Calculated properties

## CSi3 (space group P3m1)
DFT-PBEsol results
remark: without LO-TO splitting
ω$_{max}$(Γ): 766 1/cm

## Ge2 Hf1 Si2 Ti1 (space group F222, orthorhombic)
DFT-PBEsol results
electron-phonon resistivity at 300 K: 13.7 uOhm cm

## ordered Hf$_{0.5}$Ti$_{0.5}$Si$_{2}$ (space group F222, orthorhombic)
PET-OMat-S (machine-learned potential) results
min. optical phonon freq. at Γ (imag. as negative): 152.4 1/cm

## cubic NbC, +1.6% biaxial strain in the (111) plane
MEAM (force field) results
strain-induced change in total energy: 11.38 meV per atom
half-trace of the in-plane stress tensor (compression negative): 9.433 GPa

## Na1 Pb3 (space group Pm-3m, cubic)
DFT-PBEsol results
mean atomic volume: 28.5 A^3/atom
lab value: volume 28.93 Å³/atom (diffraction)

## C2 Si1 Ta1 (space group P3m1, trigonal)
DFT (LDA) results
heat of formation: 0.11 eV per atom

## Mg1 Pb1 Se2 (space group R-3m, rhombohedral)
DFT-PBE results
mean atomic volume: 25.4 A^3/atom

## Bi2 Cu3 (space group P-3m1, trigonal)
DFT-PBEsol results
min. optical phonon freq. at Γ (imag. as negative): 60.16 1/cm